{"compound": "GdPtSn", "space_group": "F-43m", "system": "compare: structure", "method": "PBE against the same structure", "energy in PBE above the lower structure in its try's report [meV per atom]": 89}
{"compound": "SnMgNa2S4", "space_group": "No. 82", "method": "r²SCAN+rVV10", "formation energy [eV/atom]": -1.2}
{"compound": "Mo7O43P12", "space_group": "No. 6", "method": "r²SCAN+U", "remark": "the magnetic order is undecided", "largest atomic moment [μB]": 1.71, "magnetisation [T]": 0.00, "lead of parallel spins over the best other order [meV per magnetic atom]": 0.0}
{"compound": "Pt5Al3", "space_group": "Cmmm", "method": "DFT-PBE", "volume [Å³/atom]": 15}
{"compound": "NaAuBr2", "space_group": "R-3m", "method": "DFT-PBE", "magnetic moment [μB/atom]": 0.0}
{"compound": "Na2Ga2SnS6", "space_group": "I-42d", "experiment": "Na2Ga2SnS6 (α, orthorhombic, Fdd2): density 3.052 g/cm³ (X-ray density)", "method": "r²SCAN+rVV10", "density [g/cm³]": 3.12, "energy above competing phases [meV/atom]": 31, "cohesive energy [eV/atom]": 3.68}
{"compound": "Co2ZnS4", "space_group": "No. 31", "method": "r²SCAN+rVV10", "formation energy [eV/atom]": -0.4}
{"compound": "AlKRb2As2", "space_group": "No. 72", "method": "r²SCAN+rVV10", "volume [Å³/atom]": 32}
{"compound": "Bi2Ge3Te6", "space_group": "No. 166", "experiment": "Bi2Ge3Te6 (R3m): volume 28.37 Å³/atom (diffraction)", "method": "r²SCAN+D4", "volume [Å³/atom]": 30}
{"compound": "Mn4LiO8", "space_group": "No. 8", "method": "r²SCAN+U", "density [g/cm³]": 4.31, "energy above competing phases [meV/atom]": 35}
{"compound": "U2AsP", "space_group": "C2/c", "method": "r²SCAN+rVV10", "remark": "the crystal is unstable", "energy given off in reacting with ice [eV per molecule]": 2.45}
{"compound": "TaWB2", "space_group": "Amm2", "method": "DFT-PBE", "density [g/cm³]": 14.72, "energy above competing phases [meV/atom]": -10, "cohesive energy [eV/atom]": 7.86, "states at Fermi level [per eV per atom]": 0.36}
{"compound": "CoKRbO3", "space_group": "No. 39", "method": "r²SCAN+U", "density [g/cm³]": 3.36, "energy above competing phases [meV/atom]": 32}
{"compound": "NaSi2BO6", "space_group": "No. 5", "system": "gap: HSE06, wavelength: 589, thickness: 500", "method": "r²SCAN with independent particles and HSE06's gap", "electronic permittivity by independent particles": 2.32}
{"compound": "CoTiH6", "space_group": "No. 216", "method": "DFT-PBE", "density [g/cm³]": 3.56, "cohesive energy [eV/atom]": 3.09, "states at Fermi level [per eV per atom]": 0.28}
{"compound": "MnBa3Se5", "space_group": "No. 176", "method": "r²SCAN+rVV10", "density [g/cm³]": 5.65, "energy above competing phases [meV/atom]": 38, "cohesive energy [eV/atom]": 4.43}
{"compound": "NaN3", "space_group": "C2/m", "experiment": "NaN3 (hexagonal, R-3m): density 1.846 g/cm³ (293 K)", "method": "DFT-r2SCAN", "density [g/cm³]": 1.93, "cohesive energy [eV/atom]": 3.99}
{"compound": "Au6SeS3", "space_group": "No. 3", "method": "r²SCAN+D4", "volume [Å³/atom]": 25}
{"compound": "MnP-type NiSi", "space_group": "Pnma", "experiment": "volume 12.15 Å³/atom (diffraction)", "method": "DFT-r2SCAN", "volume [Å³/atom]": 12}
{"compound": "MoCl3", "space_group": "P63/mcm", "experiment": "MoCl3 (phase not stated): density 3.74 g/cm³", "method": "r²SCANh", "calculated least direct gap [eV]": 3.06, "density [g/cm³]": 3.11}
{"compound": "FrTlI2Br2", "space_group": "C2/c", "method": "r²SCAN+rVV10", "magnetic moment [μB/atom]": 0.0}
{"compound": "IrAlFeO6", "space_group": "No. 149", "method": "r²SCAN+U", "calculated band gap [eV]": 0.0}
{"compound": "γ-ferric oxyhydroxide", "space_group": "No. 36", "experiment": "formation enthalpy -549.6 kJ/mol, or -1.424 eV per atom (at 298 K, by acid-solution calorimetry)", "method": "r²SCAN+rVV10", "formation energy [eV/atom]": -1.4}
{"compound": "NiCo", "space_group": "No. 129", "method": "DFT-r2SCAN", "density [g/cm³]": 9.17, "energy above competing phases [meV/atom]": 14, "cohesive energy [eV/atom]": 4.69, "states at Fermi level [per eV per atom]": 0.81}